| Formula | Symmetry | Case | expt. | Method | Result |
|---|---|---|---|---|---|
| Mg₂Zn₃SeS₄ | I4̄m2 | - | - | derived from HSE06 and from r2SCAN's bands fitted to HSE06's (with spin-orbit coupling) | theoretical band gap with spin-orbit coupling 3.47 eV |
| LaCuZnP₂ | P3m1 | - | - | r²SCAN | net moment 0.00 μB/atom |
| zinc-blende ZnTe | - | - | volume 28.22 Å³/atom (diffraction) | r2SCAN+rVV10 | volume 28.1 Å³/atom |
| trigonal Rb₂GeF₆ | - | - | - | r²SCAN | energy of formation -3.00 eV/atom |
| alpha-CsPbI3 | Pm-3m | - | CsPbI3 (Pnma): volume 47.46 Å³/atom (295 K, diffraction) | r2SCAN+rVV10 | volume 49.3 Å³/atom |
| KGaO₂ | R3̄m | - | - | r²SCAN | electron mass in the lightest direction 0.31 mₑ; electron mass in the heaviest direction 0.46 mₑ; density-of-states mass of the electrons 0.35 mₑ; electrons' distance to the next band at their edge 2.46 eV; electrons' least distance to the next band, among the states near their edge 2.38 eV; hole mass in the lightest direction 1.65 mₑ |
| NaInSe₂ | R3̄m | - | - | r²SCAN | energy of formation -1.01 eV/atom |
| chalcopyrite BeSnAs2 | I-42d | gap: HSE06, wavelength: 1550, thickness: 500 | - | r2SCAN with independent particles and HSE06's gap, at long wavelengths | long-wave refractive index by independent particles 3.30; long-wave birefringence by independent particles 0.151 |
| ThRhSb | F-43m | - | - | HSE06+D3 | theoretical band gap 1.22 eV |
| Zn₃BeTe₄ | P4̄3m | - | - | r2SCAN+rVV10 | lowest optical vibration at Γ 58 cm⁻¹; highest vibration at Γ, with the longitudinal shift 431 cm⁻¹; polar coupling factor 1/ε∞ − 1/ε0 0.0304 |
| ScPtSi | Pnma | - | - | r²SCAN | density 8.96 g/cm³; energy above competing phases -56 meV/atom; cohesive energy 6.06 eV/atom; states at Fermi level 0.37 per eV per atom |
| K₂Zn(CO₃)₂ | R3̄m | - | - | r²SCAN | net moment 0.00 μB/atom |